## Sr15CaCu8Ir8O48 in I-4
r2SCAN+U results
volume: 12.2 Å^3/atom

## CrTe7S7O29(SO3) in P1, no. 1
r²SCAN results
volume: 14.9 Å^3/atom

## Ti7MoN8 in Fm-3m, no. 225
r²SCAN results
volume: 9.5 Å^3/atom

## orthorhombic rubidium molybdate in Pnma, no. 62
HSE results
volume: 21.6 Å^3/atom
experiment: Rb2MoO4 (C2/m): volume 20.24 Å³/atom (diffraction)

## AgIrS2 in R-3m, no. 166
r²SCAN results
volume: 19.6 Å^3/atom

## β-CoSn3
r²SCAN results
volume: 21.0 Å^3/atom

## Ta6W5Rh in Immm, no. 71
r2SCAN+rVV10 results
volume: 16.5 Å^3/atom

## Ga7Nb8BO32 in Cm
r2SCANh results
volume: 12.1 Å^3/atom

## AuInTe2 in I-42m
r2SCAN+rVV10 results
volume: 33.5 Å^3/atom

## Er4Ni3Ge in Pmm2, no. 25
r²SCAN results
volume: 19.9 Å^3/atom

## zirconium pyrophosphate in Pnnm, no. 58
r2SCAN+rVV10 results
volume: 15.6 Å^3/atom
experiment: ZrP2O7 (Pbca): volume 14.01 Å³/atom (diffraction)

## CsCuTe3 in C2/c
HSE results
volume: 37.2 Å^3/atom